DFT results

At the hybrid DFT (HSE06) level, Ge3Sn6C in R3m (at 6 GPa) shows a computed band gap of 0.0 eV.

At the DFT (PBEsol) level, tetragonal barium orthogermanate in I4/mmm (-1% uniaxial strain along [001]) shows a computed band gap of 2.5 eV.

When Sr3V2O8 (R-3m) is measured, the band gap is 3.45 eV (powder, 295 K, UV-visible diffuse reflectance). According to r²SCAN-L, Sr3V2O8 in R-3m has a computed band gap of 3.8 eV.

According to hybrid DFT (HSE06), monoclinic Ba3MgCd2O6 in C2 has a computed band gap of 3.5 eV.

At the DFT (LDA) level, trigonal SrCa2Bi2 in P-3m1 shows a computed band gap of 1.0 eV.

At the DFT (PBEsol) level, tetragonal AgCuAl2Te4 in I-4 shows a computed band gap of 1.1 eV.

At the HSE03 level, tetragonal KAlF2Cl2 in P4/mmm shows a computed band gap of 6.4 eV.

At the GW (G₀W₀@HSE06) level, rhombohedral InTaF6 in R-3m shows a computed band gap of 7.7 eV.

According to B3PW91, Be4IrIn in F-43m has a computed band gap of 0.8 eV.

At the r²SCAN50 level, trigonal Li2RhO2F in P-3m1 shows a computed band gap of 7.6 eV.

At the hybrid DFT (HSE06) level, rhombohedral BaCuZnSn in R3m (on the lattice of BaCuZnAl) shows a computed band gap of 0.0 eV.

According to HSE06+D3(BJ), Cu2SbNS8 in C2 has a computed band gap of 1.5 eV.

According to optB86b-vdW, Heusler ScNi2Sn has a computed band gap of 0.0 eV.

At the hybrid DFT (HSE06) level, tetragonal NbTiPd2Cu2Al2 in P-4m2 shows a computed band gap of 0.0 eV.

At the hybrid DFT (HSE06) level, triclinic CsC4N3 in P-1 shows a computed band gap of 4.9 eV.

According to hybrid DFT (HSE06), tetragonal ZnSc2SnN4 in I-4 (on the lattice of ZnAl2SnN4) has a computed band gap of 3.8 eV.